When ScFe2CoC (scandium iron cobalt carbide) in P4/mmm, no. 123 is calculated with HLE17, the magnetic moment is 0.99 μB/atom.
When MnCo2Al in P42/mmc is calculated with r2SCAN, the magnetic moment is 1.07 μB/atom. Experimentally, MnCo2Al (Fm-3m) has a saturation moment per atom of 1.01 μB (bulk).
When TiNbO4 in I-4m2 is calculated with PBEsol, the magnetic moment is 0.10 μB/atom.
When intermetallic Pd3Co in P63/mmc, no. 194 is calculated with PBEsol, the magnetic moment is 0.78 μB/atom. When Pd3Co (alloy, Fm-3m) is measured, the saturation moment per atom is 0.85 μB (magnetic induction).
When FrMnSb in P4/nmm is calculated with PBEsol+SOC, the magnetic moment is 0.00 μB/atom.
When Sc5CoGa4 in P4/mmm (-3% biaxial strain in the (001) plane) is calculated with LDA, the magnetic moment is 0.04 μB/atom.
When PbMn2SeTe2 in P3m1, no. 156 is calculated with MS2 (remark: not the ground state), the magnetic moment is 1.67 μB/atom.
We ran TM on intermetallic TiMn2Cd in P4/mmm, no. 123 (remark: doubtful) and found that its magnetic moment is 0.97 μB/atom.
When Sr2MnNbO6 (strontium manganese niobium oxide) in Fm-3m, no. 225 is calculated with PBEsol, the magnetic moment is 0.20 μB/atom.
When Li2CoInF7 (lithium cobalt indium fluoride) in Ima2, no. 46 is calculated with PBE+U, the magnetic moment is 0.00 μB/atom.
When PrCoSi (praseodymium cobalt silicide) in P4/nmm, no. 129 is calculated with PBEsol+U, the magnetic moment is 0.77 μB/atom.
When Pb2Nd2ZnW2O12 in R-3 is calculated with r2SCAN, the magnetic moment is 0.32 μB/atom.
We ran PBEsol on intermetallic FePd3 in Pmmn, no. 59 (90° spiral spin structure) and found that its magnetic moment is 0.00 μB/atom. In the lab, FePd3 (phase not stated) shows a saturation moment per atom of 1.09 μB (atomically ordered, extrapolated to 0 K and infinite field, magnetic induction).
When V3S2Te4 in P3m1 (spins alternating (11-20) planes) is calculated with HSE06, the magnetic moment is 0.03 μB/atom.
We ran HISS on Tl2FeSe2 in Ibam (on the lattice of K2FeSe2) (remark: doubtful: it relaxed to a cell whose proportions differ from the given one's by over 8%) and found that its magnetic moment is 0.80 μB/atom.
When Zr3VCN3 in P4/mmm, no. 123 is calculated with r2SCAN (remark: not the ground state), the magnetic moment is 0.24 μB/atom.
We ran PBE on Sc4Fe7P2 (scandium iron phosphide) in Pbam, no. 55 and found that its magnetic moment is 0.00 μB/atom.
When NpCuAsO in P4/nmm, no. 129 is calculated with LDA, the magnetic moment is 0.77 μB/atom.
We ran HSE06 on MgMn4Se2Te3 in I-4m2 (spins alternating (110) planes) and found that its magnetic moment is 0.00 μB/atom.
We ran mTASK on SrFeCr2O8 (strontium iron chromium oxide) in P-3m1, no. 164 (+2% axial strain in the [11-20] direction) and found that its magnetic moment is 0.33 μB/atom.
We ran r2SCAN on Ti4MnSe8 (titanium manganese selenide) in C2/m, no. 12 and found that its magnetic moment is 0.26 μB/atom.
We ran r2SCAN on NpN in Fm-3m and found that its magnetic moment is 1.82 μB/atom. When NpN (Fm-3m) is measured, the saturation moment per atom is 0.7 μB (NaCl type).
When Ti2RuFeO6 (titanium ruthenium iron oxide) in Cm, no. 8 is calculated with BLYP, the magnetic moment is 0.41 μB/atom.
When NaAgMnTe2 (sodium silver manganese telluride) in Cm, no. 8 (at a pressure of 0.5 GPa) is calculated with r2SCAN, the magnetic moment is 0.00 μB/atom.